First-principles data

We ran DFT-PBEsol on HfTaC2 in #129 (remark: without LO-TO splitting) and found that its highest-frequency Γ mode without LO–TO splitting is 627 cm-1.
We ran PET-OMAD-S (machine-learned potential) on In2GaP2As in #119 (remark: without LO-TO splitting) and found that its highest-frequency Γ mode without LO–TO splitting is 324 cm-1.
When rocksalt cesium fluoride in #225 is calculated with DFT (LDA) (remark: without LO-TO splitting), the highest-frequency Γ mode without LO–TO splitting is 139 cm-1. As measured, CsF (Fm-3m) has a highest zone-centre phonon of 127 cm⁻¹ (film, far-infrared transmission).
When YAlN2 in P3m1 is calculated with DFT-PBEsol (remark: without LO-TO splitting), the highest-frequency Γ mode without LO–TO splitting is 707 cm-1.
We ran DFT-PBEsol on SrMg2Sb2 in P-3m1 (remark: without LO-TO splitting) and found that its highest-frequency Γ mode without LO–TO splitting is 238 cm-1.
We ran DFT-r2SCAN on gamma-titanium aluminide (at 5 GPa) (remark: without LO-TO splitting) and found that its highest-frequency Γ mode without LO–TO splitting is 335 cm-1.
When ordered AlP0.5Sb0.5 in #115 ([110] axis strained uniaxially by -1.2%) is calculated with DFT-PBEsol (remark: without LO-TO splitting), the highest-frequency Γ mode without LO–TO splitting is 386 cm-1.
When CoAuAl2 in Fm-3m is calculated with DFT-PBE (remark: without LO-TO splitting), the highest-frequency Γ mode without LO–TO splitting is 283 cm-1.